niobium tantalum oxide (Nb3TaO8) (space group C222, no. 21), ε_biax = +2% in the (100) plane by DFT-PBEsol (remark: doubtful) → density of states within about 0.4 eV of the Fermi level 0.225 states/eV per atom
low quartz (silicon dioxide), ε_biax = -2.4% in the (0001) plane by DFT-PBEsol → theoretical smallest direct gap 6.060 eV; vs measured: unstrained SiO2 (P42/mnm): optical gap 8.75 eV (single crystal, 290 K, optical absorption threshold)
TiLaNO2 (space group I212121, no. 24) by DFT-PBE → theoretical smallest direct gap 1.334 eV
InN (indium(III) nitride) by PBE+D3(BJ) → volume 15.6 Å³ per atom; vs measured: volume 15.39 Å³/atom (diffraction)
Ba4PbSn5O15 (space group P4/mmm), +1% biaxial strain in the (001) plane by DFT-PBE → energy relative to the unstrained cell 2.233 meV/atom, mean in-plane stress, positive in tension 2.648 GPa
Sn2Hf3Se6Te4 (space group P3m1, no. 156) by DFT (LDA) → theoretical band gap 0.00 eV
barium iron molybdenum selenide (Ba2FeMoSe6) (space group I4/m, no. 87) by DFT-PBEsol (remark: doubtful) → magnetic moment 0.18 μB per atom
SnSi2CGe2 (space group P3m1, no. 156) by DFT (LDA) → density of states within about 0.2 eV of the Fermi level 0.272 states/eV per atom